First-principles data

At the r2SCAN meta-GGA level, SrHgO2 (R-3m) shows a cell volume per atom of 20.2 Å3/atom. As measured, SrHgO2 (P3221) has a volume of 20.14 Å³/atom (diffraction). At the r2SCAN meta-GGA level, VCrP (Pnma) shows a density ρ of 6.02 g/cm³, a decomposition energy ΔE_d (compound minus competing phases) of 18 meV atom⁻¹, a cohesion energy of 4.48 eV/atom and a Fermi-level density of states of 0.78 per eV per atom. According to r2SCAN meta-GGA, AgZn2InS4 (Pmn2_1) (temperature: 300) has a phonon thermal conductivity κ_ph in the direction where it is highest, from the Boltzmann equation with r2SCAN at 300 K of 4.31 W m⁻¹ K⁻¹, an isotopically pure average lattice thermal conductivity at 300 K (r2SCAN, BTE) of 3.98 W m⁻¹ K⁻¹, a 4-phonon to total scattering rate ratio for heat-carrying modes (phonon BTE, r2SCAN, 300 K) of 24 % and a Λ_50 at 300 K (phonon BTE, r2SCAN) of 127.9 nm. At the r2SCAN meta-GGA level, LaY6Ni (P-3m1) shows a site magnetic moment (max.) of 0.28 μ_B, a magnetic polarization J of 0.00 T, an abs(P(E_F)) of 0.0 % and an energy of the lowest non-ferromagnetic order relative to the ferromagnetic state of -40 meV per magnetic atom. According to HSE06 hybrid DFT, ZrGeTe3Se (P2_1/m) has a computed band gap of 0.70 eV. According to r2SCAN meta-GGA, CsAg (Pm-3m) has a computed band gap of 0.00 eV. According to r2SCAN meta-GGA, TiRh (P4/mmm) has a signed spin polarisation of the current (majority +, minority −) of 0.0 %, a lowest Drude plasma frequency in any crystal direction of 4.74 eV, a largest principal plasma frequency of 6.26 eV, a resistivity × mean free path (ρλ) of 7.5 10⁻¹⁶ Ω m², a ρλ figure of merit along the optimum axis of 5.9 10⁻¹⁶ Ω m² and a highest ρλ among the transport axes of 8.6 10⁻¹⁶ Ω m². According to r2SCAN meta-GGA, AgTaS3 (Cmcm) has a density ρ of 6.86 g/cm³, a decomposition energy ΔE_d (compound minus competing phases) of 0 meV atom⁻¹ and a cohesion energy of 4.74 eV/atom. Experiment gives AgTaS3 (phase not stated) a density of 6.82 g/cm³ (orthorhombic, layered). At the r²SCAN+rVV10 with independent particles and HSE06's gap, where absorption reaches 1 per μm level, Ra3Ga2Se6 (C2/c) shows an optical absorption edge taken at α = 1 μm⁻¹ of 3.04 eV. According to r2SCAN meta-GGA, Li4(BH4)Cl3 (P31c) has a heat of formation of -1.21 eV/atom. According to HSE06 hybrid DFT, NaMgAs (P4/nmm) has a computed band gap of 1.78 eV. At the r2SCAN meta-GGA level, the (111) face of CaH2 (Fm-3m) shows a surface energy of 0.40 J/m2.